Crystal	Space group	System	Theory	Remark	Result	experimental value
niobium ditelluride	P6̄m2	-3% uniaxial strain along [1-100]	HSE06+D3(BJ)	-	average volume per atom 23.6 Å3/atom	unstrained NbTe2 (C2/m): volume 26.20 Å³/atom (diffraction)
Heusler FeCo2In	Fm-3m	-	BEEF-vdW	-	magnetization M 1.29 Bohr magnetons per atom	-
TlRbSn₂O₃	R3̄m	-	BEEF-vdW	-	calculated E_g (direct) 1.678 eV	-
Fe₄Pt₃Pd₂	C2/m	-	DFT-r2SCAN	doubtful: it includes the strain energy of another functional's geometry	formation enthalpy -0.24 eV atom⁻¹	-
Hf₄AuAsO₂	P6̄m2	-	TASK	-	density of electronic states g(E) within roughly 0.2 eV on either side of the Fermi level 0.454 states/eV per atom	-
Pb₄SnS₃Se₂	I4/mmm	+2% uniaxial strain along [110], other dimensions held	N12	-	energy difference ΔE with respect to the unstrained lattice 3.606 meV per atom; longitudinal stress in uniaxial tension (+) or compression (−) 2.231 GPa	-
HfVS3Te	P3m1	+1.5% biaxial strain in the (0001) plane	PBEsol+DMFT	-	maximum PM-phase persistent d-shell moment 1.276 μB; largest instantaneous d-electron local moment 2.141 μB; quasiparticle mass renormalisation 2.360	-
Ga6NPAs4	Pm	-	DFT-PBEsol	-	density of electronic states g(E) within roughly 0.4 eV on either side of the Fermi level 0.039 states/eV per atom	-
RhCo₆Pt	P4/mmm	-1.5% biaxial strain in the (100) plane	DFT-PBEsol	doubtful	energy difference ΔE with respect to the unstrained lattice 4.799 meV per atom	-
Ag₈In₃Bi	R3m	-	HSEsol	-	average volume per atom 19.8 Å3/atom	-
Zr₄NbGa₃	I4/mmm	-	MACE-MPA-0 (machine-learned potential)	-	formation enthalpy -0.40 eV atom⁻¹	-
Cu₆SiGe	Pmm2	-	DFT-PBEsol	-	density of electronic states g(E) within roughly 0.2 eV on either side of the Fermi level 0.270 states/eV per atom	-
Ti3Cu2Al4	C2/m	-	PET-OMAD-S (machine-learned potential)	-	average volume per atom 14.8 Å3/atom	-
Y2Zn2Pb	P4/mbm	-	DFT-HSE06	doubtful	density of electronic states g(E) within roughly 0.2 eV on either side of the Fermi level 0.317 states/eV per atom	-
Pd₆NiBi	P4/mmm	-	DFT-r2SCAN	doubtful	orbital moment m_orb of the most strongly magnetic element 0.062 μB	-
InGa₃Al₂N₆	C222	-	PET-OMAD-S (machine-learned potential)	-	formation enthalpy -0.77 eV atom⁻¹	-